First-principles data

When NbP in Fdd2 is calculated with PET-OMat-S (machine-learned potential), the V/N is 16.2 Å³ per atom.

We ran MACE-MPA-0 (machine-learned potential) on SrHg in R-3m and found that its V/N is 32.8 Å³ per atom. Experimentally, SrHg (Pm-3m) has a volume of 30.16 Å³/atom (diffraction).

We ran MACE-MPA-0 (machine-learned potential) on IrMn3 in P63/mmc, #194 and found that its V/N is 11.8 Å³ per atom.

We ran rev-vdW-DF2 on SnNbSe2Te2 in P2/m, #10 and found that its V/N is 28.6 Å³ per atom.

When TlRbO in P4/nmm, #129 is calculated with SevenNet-l3i5+D3(BJ) (machine-learned potential), the V/N is 31.9 Å³ per atom.

We ran MACE-MPA-0 (machine-learned potential) on NiAsP in Pca21, #29 and found that its V/N is 14.9 Å³ per atom.

When La2PtAu in Amm2 is calculated with PET-OMat-S (machine-learned potential), the V/N is 26.8 Å³ per atom.

When Sn3MgO4 in Pmm2, #25 is calculated with rev-vdW-DF2, the V/N is 17.9 Å³ per atom.

When Sr4Te3Se in Pm-3m is calculated with DFT-PBE, the V/N is 36.3 Å³ per atom.

When RuMoRbAs2 in I-4m2, #119 is calculated with MACE-MPA-0 (machine-learned potential), the V/N is 23.7 Å³ per atom.

We ran PET-OMat-S (machine-learned potential) on In2AsSb in Cm, #8 and found that its V/N is 26.4 Å³ per atom.

When SnTiCo2O6 in R3, #146 is calculated with MACE-MPA-0 (machine-learned potential), the V/N is 11.3 Å³ per atom.